Simulation summary

Within DFT-LDA, tetragonal CoNi2Al (space group P4/mmm, no. 123) is found to have an energy of formation of -0.4 eV/atom.
Within DFT (PBEsol), triclinic InSeO3H (space group P-1, no. 2) is found to have a calculated smallest direct gap of 2.370 eV.
cubic NaAc2FeSe6 (space group Fm-3m, no. 225) was studied in DFT (PBEsol), where its energy of formation equals -1.0 eV/atom.
monoclinic SbS2 (space group C2/m, no. 12) (ε_biax = +3% in the (001) plane, all other strains zero) was studied in GW (G₀W₀@r2SCAN), where its calculated smallest direct gap equals 1.876 eV.
Within DFT (PBEsol), monoclinic Nb2BiN6 (space group C2/m, no. 12) (remark: without LO-TO splitting) is found to have a top optical phonon of 702 cm-1.
cubic LaCuO3 was studied in WC, where its volume equals 11 Å³/atom. Experiment gives LaCuO3 (P4/mmm) a volume of 11.59 Å³/atom (diffraction).
tetragonal Ta2CoPt2CuAl2 (space group P-4m2, no. 115) was studied in MACE-MPA-0 (machine-learned potential), where its energy of formation equals -0.5 eV/atom.
Within MACE-MPA-0 (machine-learned potential), orthorhombic CaRhSe3 (space group Cmcm, no. 63) (under biaxial strain of -1% in the (001) plane) is found to have an energy relative to the unstrained cell of 1.297 meV/atom and a mean in-plane stress, positive in tension of -0.958 GPa.